First-principles data

With PBE+D3(BJ), we obtain for InGaTe2 (P-6m2) a volume of 33 Å³ per atom. With rev-vdW-DF2, we obtain for PtP2SnSe6 (C2) (-1% uniaxial strain along [001]) a hole mass (harmonic mean over directions) of 1.766 m_e, an energy relative to the unstrained cell of 0.273 meV/atom and a uniaxial stress, positive in tension of -0.286 GPa. With HSE06, we obtain for SiSn (F-43m) a calculated band gap of 1.1 eV. With PBE, we obtain for Li2CuW2O8 (P-1) (+3% uniaxial strain along [100]) a lattice constant a of 5.245 Å, a lattice constant b of 5.454 Å, a lattice constant c of 5.938 Å, a density of 6.374 g/cm³, a mean distance to the nearest neighbour of 1.885 Å and a shortest distance from Li to its first shell of neighbours of 2.017 Å. When Li2CuW2O8 (P-1) is measured, a = 4.962, b = 5.492, c = 5.884 Å (powder XRD, on the paper's own axes). With PBEsol0, we obtain for MgScAlO4 (R3m) a calculated smallest direct gap of 6.699 eV. Calculations on AlB3N4 (Imm2) (at 8 GPa) with HSE06@PBE yield a calculated band gap of 3.1 eV. With LDA, we obtain for theta-TaN (P-6m2) a density of states within about 0.2 eV of the Fermi level of 0.039 states/eV per atom. With PBE, we obtain for an isolated sheet of MoReSe4 a density of states within about 0.2 eV of the Fermi level of 0.473 states/eV per atom. Calculations on Nb4VN5 (I4/mmm) (+3% biaxial strain in the (100) plane, other dimensions held) with PBEsol yield a mean distance to the nearest neighbour of 2.167 Å, a shortest distance from Nb to its first shell of neighbours of 2.199 Å and a longest distance from Nb to its first shell of neighbours of 2.345 Å. With PBE, we obtain for TiWAl2Co2 (Imm2) a lattice constant a of 4.875 Å, a lattice constant b of 4.955 Å, a lattice constant c of 6.629 Å, a density of 8.368 g/cm³ and a mean distance to the nearest neighbour of 2.509 Å. With GFN1-xTB (tight binding), we obtain for TiO2 (anatase) (+1.2% biaxial strain in the (001) plane) a calculated band gap of 1.7 eV. As measured, unstrained TiO2 (anatase, I41/amd) has a band gap of 3.2 eV (bulk value). Calculations on HfGeO4 (Pmn21) with PBEsol yield a longest distance from Hf to its first shell of neighbours of 2.100 Å. With PBEsol, we obtain for zinc-blende CdS (at 4 GPa) a volume of 23 Å³ per atom. In experiments on CdS (F-43m) at ambient pressure, the volume is 24.81 Å³/atom (diffraction). Calculations on NaBiTi2O6 (P4/mmm) with MACE-MPA-0 (machine-learned potential) yield a lowest optical phonon at the zone centre (negative if imaginary) of -174.6 cm⁻¹. Calculations on SnSi3Ge4 (R3m) with r²SCAN+rVV10 yield a calculated smallest direct gap of 0.159 eV. Calculations on elpasolite Cs2LiYCl6 (Fm-3m) with HSE06@PBE yield a calculated band gap of 6.5 eV. Experiment gives it a band gap of 7.5 eV (estimate from optical spectroscopy). With PBEsol, we obtain for TaZrN2 (P-6m2) a density of states within about 0.2 eV of the Fermi level of 0.361 states/eV per atom, a shear modulus (Hill average) of 174.1 GPa, a Young's modulus (Hill average) of 439.9 GPa, an elastic constant C11 of 563.6 GPa, an elastic constant C12 of 188.3 GPa and an elastic constant C13 of 172.4 GPa. With PET-OMAD-S+D3(BJ) (machine-learned potential), we obtain for HfSnS2Se2 (Pm) (remark: without LO-TO splitting) a highest zone-center phonon of 315 cm⁻¹. With WC, we obtain for rhombohedral CsGeCl3 (R3m) (+1.5% biaxial strain in the (0001) plane) a volume of 30 Å³ per atom. With PBE+D3(BJ), we obtain for Sb2SSeTe (R3m) (+1.5% biaxial strain in the (0001) plane) an electron effective mass of 0.22 electron masses. Calculations on Pb2ZrTiO6 (Pmm2) with PBE yield a lattice constant a of 4.022 Å, a lattice constant b of 7.965 Å, a lattice constant c of 4.501 Å, a density of 7.479 g/cm³ and a mean distance to the nearest neighbour of 2.039 Å. With HSE06@PBE, we obtain for WSe3 (P4/mbm) (+1.5% biaxial strain in the (001) plane, other dimensions held) a calculated band gap of 1.0 eV. With PBEsol, we obtain for Sc3GaO6 (R3) (at 10 GPa) a calculated smallest direct gap of 4.318 eV. With MACE-MPA-0+D3(BJ) (machine-learned potential), we obtain for KNaH2Se2 (Pm) (remark: doubtful: it relaxed to a cell whose proportions differ from the given one's by over 8%; without LO-TO splitting) a highest zone-center phonon of 2371 cm⁻¹.